PBE+D3(BJ) predicts that BiYO2Te (I4mm) (+2.4% uniaxial strain along [100]) (remark: without LO-TO splitting) has a top optical phonon of 458 cm⁻¹.

In experiments on Mg2O4Si (Pnma), the static permittivity is 6.22. PBE predicts that Mg2O4Si (#227) has a static permittivity of 8.1.

LDA predicts that ordered In0.25Ga0.75Te (#156) (-2% equibiaxial strain in (0001)) has an energy relative to the unstrained cell of 6.758 meV/atom and a mean in-plane stress, positive in tension of -1.863 GPa.

MS2 gives a 2D sheet of F2Na (remark: doubtful: it includes the strain energy of another functional's geometry) an energy of formation of -1.49 eV per atom.

When unstrained GeNi (Pnma) is measured, the volume is 13.40 Å³/atom (diffraction). PBE predicts that MnP-type GeNi (+0.8% equibiaxial strain in (001)) has a volume of 13.8 Å³ per atom.

PBEsol predicts that In2SiF6 (Fm-3m) has an energy of formation of -2.54 eV per atom.

r2SCAN gives cubic perovskite YAlO3 (Pm-3m) (at 5 GPa) a calculated smallest direct gap of 4.066 eV.

optB88-vdW gives ordered TiSi0.5Ge0.5 (#187) (under biaxial strain of -2.4% in the (0001) plane, other dimensions fixed) a mean Fermi velocity of 3.182 10⁵ m/s, an energy relative to the unstrained cell of 14.15 meV/atom and a mean in-plane stress, positive in tension of -5.442 GPa.

PW91 gives AlO4ScZn (#160) a calculated band gap of 3.32 eV.

GFN1-xTB (tight binding) gives ordered Hf0.25Ti0.75O2 (#8) (-2.25% equibiaxial strain in (001)) a calculated smallest direct gap of 2.026 eV.

PBE predicts that Rb4TiSe4 (P-43m) (remark: doubtful) has a hole mass (harmonic mean over directions) of 5.272 m_e.

Experiment gives unstrained AlN (P63mc) a volume of 10.43 Å³/atom (diffraction). RPBE gives zincblende AlN (uniaxial strain ∥ [001]: -1%) a volume of 10.7 Å³ per atom.

GFN1-xTB (tight binding) predicts that PbSe (Cmcm) (remark: doubtful: it relaxed to a cell whose proportions differ from the given one's by over 8%; without LO-TO splitting) has a top optical phonon of 188 cm⁻¹.

r2SCAN gives SnSi5 (P3m1) an elastic Debye temperature of 493.0 K.

PBE predicts that AgCu7O4 (#12) (remark: doubtful) has a lattice constant b of 5.964 Å.

PBE+U predicts that cryolite-type Br6GdNa3 (#14) has a volume of 31.4 Å³ per atom.

optB88-vdW predicts that NbSe2Te2W (#156) (-1.5% equibiaxial strain in (0001)) has a density of states within about 0.2 eV of the Fermi level of 0.555 states/eV per atom, an energy relative to the unstrained cell of 5.745 meV/atom and a mean in-plane stress, positive in tension of -2.516 GPa.

HSE06 gives a 2D sheet of SSnTe a calculated band gap of 0.00 eV.

PW91 predicts that LiScTe2 (#166) has a calculated smallest direct gap of 1.136 eV.

PBE predicts that B2Fe3Ta6V3 (#44) has a lattice constant a of 8.215 Å, a lattice constant b of 8.243 Å and a lattice constant c of 11.63 Å.

MACE-MPA-0 (machine-learned potential) gives c-N4Zr3 an energy of formation of -1.49 eV per atom.

PET-OMat-S (machine-learned potential) predicts that Cu4Ru (#166) (remark: without LO-TO splitting) has a top optical phonon of 240 cm⁻¹.

PBE gives a 2D sheet of MoTe2 (+1.5% in-plane biaxial strain) a work function of 4.59 eV.

PBEsol gives BeMg3O4 (#156) a density of 2.832 g/cm³, a mean distance to the nearest neighbour of 1.840 Å, a lattice constant a of 3.161 Å, a lattice constant c of 9.891 Å and a mean distance from the Mg site to its 4 nearest neighbours of 1.945 Å.